Simulation summary

Within r2SCANh, a neutral tellurium-on-zinc antisite (TeZn) in ZnHgTe₂ (R3m) (supercell size: 28 atoms) is found to have a computed widest gap near the Fermi level of 1.250 eV and a computed gap between filled and empty levels of 1.250 eV. Within PET-MAD-S 1.6 (machine-learned potential), GaP is found to have a volume of 20.2 Å³ per atom. As measured, GaP (F-43m) has a volume of 20.24 Å³/atom (diffraction).